Compound & Method & Result & expt. \\
\hline
rock-salt ytterbium phosphide & HSEsol & lattice constant a 5.570 Å & a = 5.551 Å (diffraction) \\
tetragonal Heusler SnFeRh$_{2}$ & r2SCAN & spin moment of Rh 0.43 μB; spin moment of Fe 3.38 μB & - \\